* CaZrSeO6 in P312: DFT (LDA) calculated E_gap 1.81 eV
* tetragonal TiSnSe in P4/nmm, No. 129: BEEF-vdW calculated E_gap 0.00 eV
* tetragonal K3NaCl8F4 in I4/mmm, No. 139: CAM-B3LYP calculated E_gap 7.12 eV
* B20 CrGe in P213: N12 calculated E_gap 0.00 eV
* triclinic C12H12N2Te2 in P-1, No. 2, +1.2% uniaxial strain along [001]: rVV10 calculated E_gap 1.09 eV
* orthorhombic ZrNiSi2 in Pmn21, No. 31: DFT (r2SCAN) calculated E_gap 0.00 eV
* monoclinic YScO4 in Cm, No. 8: hybrid DFT (HSE06) calculated E_gap 5.43 eV
* orthorhombic RuPdNi2B2 in Fmm2, No. 42: PBEsol+DMFT calculated E_gap 0.00 eV
* orthorhombic ordered LaP0.8Sb0.2 in Immm, No. 71, on the lattice of La5As4Sb: DFT (PBEsol) calculated E_gap 0.00 eV
* HfZrMo4O16 in Pm, -0.8% biaxial strain in the (001) plane: DFT (PBEsol) calculated E_gap 3.19 eV
* tetragonal Ir2PtPd in P4/mmm, No. 123: rVV10 calculated E_gap 0.00 eV
* β-Ga2Se3 in Cc, +1% uniaxial strain along [001]: hybrid DFT (HSE06) calculated E_gap 2.11 eV [observed: unstrained Ga2Se3 (Cc): band gap = 2.28 eV (optical absorption edge)]
* monoclinic CuAlSTe in C2, No. 5: MS2 calculated E_gap 1.04 eV
* trigonal VWZn in P3m1, No. 156, -1% biaxial strain in the (11-20) plane: DFT (r2SCAN) calculated E_gap 0.00 eV
* orthorhombic TiCo4Ga3 in Pmmm, No. 47, on the lattice of MnCo4Ga3: DFT (PBEsol) calculated E_gap 0.00 eV
* orthorhombic Ni4Ru3Al in Pmmm, No. 47: rMS-RPBEl calculated E_gap 0.00 eV